Computed values

## In3AlAs4 [Cm], +2.25% [001]/[010] shear strain
DFT (LDA) results
remark: doubtful: the gap is so narrow that the bands may be crossed or inverted
calculated smallest direct gap: 0.088 eV

## CaCdMn2Bi4 [Pmm2]
MACE-MPA-0 (machine-learned potential) results
formation energy: -0.01 eV/atom

## CsPbICl2 [P4/mmm]
r2SCAN+D3(BJ) results
volume: 40.6 Å³/atom

## TiSi2 [Fm-3m]
vdW-DF-cx results
density of states within about 0.2 eV of the Fermi level: 1.137 states/eV per atom
mean Fermi velocity: 3.548 10⁵ m/s
largest spin moment on one atom: 0.000 μB

## HfZr3N4 [Pm-3m]
SevenNet-0 (machine-learned potential) results
formation energy: -1.73 eV/atom

## Ba2OTe [P3m1], under 3 GPa pressure
DFT-PBE results
volume: 36.3 Å³/atom
experiment: Ba2OTe (P4/nmm) at ambient pressure: volume 31.49 Å³/atom (200 K, diffraction)

## Li3SI [R3]
r2SCAN+D4 results
remark: without LO-TO splitting
highest zone-center phonon: 483 cm-1

## In2Ga2AlP5 [Cm], +1% biaxial strain parallel to (010)
PET-OMat-S (machine-learned potential) results
volume: 23.2 Å³/atom

## Zn2ZrTiO6 [R3]
SevenNet-l3i5 (machine-learned potential) results
lowest optical phonon at the zone centre (negative if imaginary): 104.8 cm⁻¹

## HgMgSeTe [R3m]
TPSS results
hole mass (harmonic mean over directions): 0.121 m_e

## 2H-WSe2 [P63/mmc]
rVV10 results
remark: without LO-TO splitting
highest zone-center phonon: 289 cm-1
experiment: highest zone-centre phonon 310 cm⁻¹ (resonant Raman scattering)

## Nb5CN4 [R-3m], under 20 GPa pressure
r2SCAN+D3(BJ) results
density of states within about 0.2 eV of the Fermi level: 0.383 states/eV per atom

## FeBiI [Pmn21]
DFT-PBE results
largest spin moment on one atom: 1.964 μB

## CoCl2, freestanding sheet
DFT-HSE06 results
largest spin moment on one atom: 2.648 μB

## α-quartz GeO2 [P3221]
DFT-PBEsol results
lattice constant a: 4.987 Å
lattice constant c: 5.691 Å
density: 4.251 g/cm³
mean distance to the nearest neighbour: 1.752 Å
experiment: a = 4.972, c = 5.648 Å (quartz type), density 4.228 g/cm³ (α-quartz type, 298 K)

## Al3Ga3N4As2 [P3m1], +1.6% biaxial strain parallel to (0001)
DFT-PBEsol results
density of states within about 0.4 eV of the Fermi level: 0.119 states/eV per atom
energy relative to the unstrained cell: 4.431 meV/atom
mean in-plane stress, positive in tension: 3.406 GPa